Computed values

We ran mTASK on RbKBa2Sb2 (space group P-6m2) (on the lattice of CsKBa2Sb2) and found that its calculated band gap is 1.92 eV.
We ran DFT-PBEsol on intermetallic Co3Mn2Ru2Ni (space group P-4m2) and found that its calculated band gap is 0.00 eV.
We ran MN12-SX on intermetallic MgTaCo2 (space group Fm-3m) and found that its calculated band gap is 0.00 eV.
When Al3SbAs2 (space group P-3m1) (P3m1-ordered, unlike-pair fraction 33%) is calculated with DFT (LDA), the calculated band gap is 0.00 eV.
We ran hybrid DFT (HSE06) on cubic TiS2 (space group Fd-3m) and found that its calculated band gap is 0.25 eV. Experiment gives TiS2 (P-3m1) a band gap of 0.3 eV (give or take 0.1, an indirect gap, at an unstated temperature, by angle-resolved photoemission, on a nearly stoichiometric sample).
We ran WC on intermetallic PdPt7Sn (space group Imm2) and found that its calculated band gap is 0.00 eV.
When Sr3Sb2P (space group P-62m) (on the lattice of Ba3Sb2P) is calculated with hybrid DFT (HSE06), the calculated band gap is 0.47 eV.
When PbC2O4 (space group C2/c) is calculated with hybrid DFT (HSE06), the calculated band gap is 4.24 eV.